DFT results

r2SCAN predicts that Ga2Y6O (#225) has a mean density of states in a window of roughly ±0.2 eV centred on EF of 0.881 states/eV per atom, a Voigt–Reuss–Hill shear modulus of 33.07 GPa, a VRH-averaged elastic modulus E of 85.05 GPa, an elastic stiffness coefficient c11 of 104.1 GPa, an elastic stiffness coefficient c12 of 47.35 GPa and an elastic stiffness coefficient c44 of 36.62 GPa.
HSE06 gives ZnMgS2 (#26) (-1.2% uniaxial strain along [010]) a mean atomic volume of 21 Å3/atom.
HSE06 predicts that Ca4Mg4Si3Ge (I4mm) (+0.5% biaxial strain in the (001) plane) has a mean atomic volume of 24 Å3/atom.
SOGGA gives GaZnAu2Y4 (#166) a mean atomic volume of 22 Å3/atom.
MACE-MPA-0 (machine-learned potential) predicts that FePdS2 (P-6m2) (-3% uniaxial strain along [0001], other dimensions held) has an E_strained − E_unstrained of 14.01 meV per atom and a uniaxial tensile stress (negative in compression) of -10.07 GPa.
PBEsol gives rock-salt CaO (+1.2% uniaxial strain along [110]) a theoretical minimum direct band gap of 3.889 eV. In experiments on unstrained CaO (NaCl structure, Fm-3m), the smallest direct gap is 6.88 eV (2 K, at X).
PBEsol predicts that Ga2CoMgCa (#123) has a magnetization M of 0.0 Bohr magnetons per atom.
r2SCAN predicts that CuRu4Ni3 (P2/m) has a mean atomic volume of 12 Å3/atom.
r2SCAN predicts that MnAg2BaS4 (#23) (+1.5% shear strain between [001] and [100]) has a mean density of states in a window of roughly ±0.2 eV centred on EF of 0.352 states/eV per atom, a spin polarization P close to the Fermi level of 77.90 % and a maximum site-projected spin moment of 3.268 Bohr magnetons.
OFR2 gives Hf3TiC2S2 (P-3m1) (remark: doubtful: the average over energy may be far from the value at the Fermi level itself, and can even change the other way) a mean density of states in a window of roughly ±0.4 eV centred on EF of 0.226 states/eV per atom.
PBEsol gives LuRbTe2 (#194) a hole effective mass (harmonic mean over directions) of 0.343 m0, a Voigt–Reuss–Hill shear modulus of 18.56 GPa, a VRH-averaged elastic modulus E of 46.37 GPa, an elastic stiffness coefficient c11 of 54.26 GPa and an elastic stiffness coefficient c12 of 19.43 GPa.
r²SCAN+D3(BJ) gives C8H8N2O2 (#15) (at 4.5 GPa) a unit-cell parameter a of 8.987 Å, a b of 10.24 Å, a unit cell dimension c of 7.413 Å, a ρ of 1.809 g cm⁻³, an average nearest-neighbor distance of 1.115 Å and a shortest C nearest-neighbour distance of 1.077 Å. In the lab, C8H8N2O2 (C2/c) shows a = 10.186, b = 11.051, c = 7.654 Å (133 K, on the paper's own axes).